DFT results

Q: What does PBEsol give for the (001) face of bcc indium (11.4 Å film)?
A: The work function φ is 3.85 eV.
In the lab, In (tetragonal, I4/mmm) shows a work function of 4.12 eV.

Q: What does r²SCAN+SOC give for the (0001) face of ruthenium metal (6.4 Å film)?
A: The work function φ is 4.98 eV.
In experiments on it, the work function is 5.52 eV (single crystal, (0001) face, photoemission).

Q: What does LDA give for the (110) face of ordered Cs₀.₂₅K₀.₇₅ (#123) (11.3 Å film)?
A: The work function φ is 1.09 eV.

Q: What does PBE+D3(BJ) give for a sheet of MnFeSeTe (Pmm2) (1 layer) (remark: doubtful)?
A: The work function φ is 4.29 eV.

Task: estimate the r2SCAN result for the (001) face of Mo₂HfSi₆ (#21) (19.5 Å film).
Answer: work function φ 4.16 eV

Q: What does LDA give for the (001) surface of YInN2 (I41/amd) (4.6 Å film) (remark: doubtful: the k-mesh, or the interpolation on it, may be too coarse)?
A: The work function φ is 4.06 eV.

Q: What does RPBE give for the (010) face of Si₂CGe (#8) (5.1 Å film)?
A: The work function φ is 4.84 eV.

Task: estimate the PBE result for the (112̄0) face of MoWTa (#156) (4.5 Å film).
Answer: work function φ 4.52 eV

Q: What does PBEsol give for the (010) face of WGeSi (#8) (4.6 Å film)?
A: The work function φ is 4.65 eV.

Q: What does r²SCAN+SOC give for the (110) face of Ru₂TaSc (#225) (4.4 Å film)?
A: The work function φ is 4.13 eV.

Task: estimate the optB86b-vdW result for the (010) face of MoHf (#65) (14.7 Å film).
Answer: work function φ 4.16 eV

Q: What does r2SCAN give for the (001) face of CrMoSi₂ (#4) (4.7 Å film)?
A: The work function φ is 4.07 eV.

Q: What does PBE+D3(BJ) give for an isolated sheet of ordered Zr₀.₅Ti₀.₅Te₂ (#10) (1 layer)?
A: The work function φ is 4.84 eV.

Q: What does PBE+D3(BJ) give for an isolated sheet of Janus PtSSe (#156) (5 layers) (remark: doubtful)?
A: The work function φ is 5.64 eV.

Q: What does PBEsol give for the (010) face of titanium monosilicide (#65) (6.2 Å film)?
A: The work function φ is 3.64 eV.

Task: estimate the PBE result for the (100) face of NbTaN (#129) (7.8 Å film).
Answer: work function φ 3.68 eV

Task: estimate the r2SCAN result for the (112̄0) face of PbSn₂Si (#160) (4.5 Å film).
Answer: work function φ 4.34 eV

Q: What does r2SCAN give for the (110) surface of L10 AuCu (P4/mmm) (8.0 Å film)?
A: The work function φ is 4.94 eV.

Task: estimate the LDA result for an isolated sheet of MoW₂Nb₂S₁₀ (#8) (2 layers).
Answer: work function φ 6.20 eV

Task: estimate the LDA result for a sheet of MnPS3 (C2/m) (1 layer) (remark: not the ground state).
Answer: work function φ 5.29 eV
In experiments on MnPS3 (layered MPS3 structure, C2/m), the work function is 5.45 eV (few layers, 13 layers, (001) face, ARPES secondary electron cutoff).

Q: What does optB86b-vdW give for the (110) face of CoMn (#221) (9.9 Å film)?
A: The work function φ is 4.94 eV.

Task: estimate the PBE+rVV10L result for a (112̄0)-cut slab of yttrium diboride (about 12 Å thick, with Sc for the outermost Y).
Answer: work function φ 3.65 eV

Q: What does PBE give for the (110) face of SnZnNiFe (#99) (6.4 Å film)?
A: The work function φ is 4.42 eV.

Q: What does PBE give for a (101̄0)-cut slab of niobium subcarbide (about 8 Å thick, with V for the outermost Nb) (remark: doubtful)?
A: The work function φ is 3.44 eV.

Q: What does PBE+D3(BJ) give for an isolated sheet of FeOCl-type titanium nitride iodide (1 layer)?
A: The work function φ is 5.27 eV.

Task: estimate the PBE result for the (112̄0) face of AlCdSrSi₂ (#156) (6.5 Å film).
Answer: work function φ 3.65 eV

Q: What does r2SCAN give for the (110) surface of Ti (Fm-3m) (18.6 Å film)?
A: The work function φ is 3.28 eV.
Experiment gives Ti (P63/mmc) a work function of 4.2 eV (photoelectric emission).

Q: What does WC give for the (001) face of Al₉Pt₂ (#14) (13.2 Å film)?
A: The work function φ is 4.23 eV.

Task: estimate the PBE result for the (100) face of Ga₃Ta₂ (#83) (16.0 Å film).
Answer: work function φ 4.19 eV

Task: estimate the PBEsol result for the (101) face of Pb₂Pd (#140) (6.7 Å film).
Answer: work function φ 4.01 eV

Task: estimate the PBEsol result for a (110)-cut slab of aluminum (about 7 Å thick, with In for the outermost Al).
Answer: work function φ 3.96 eV

Q: What does PBEsol give for a (10-10) film of TaN (about 8 Å thick, with Ru for the outermost Ta)?
A: The work function φ is 4.71 eV.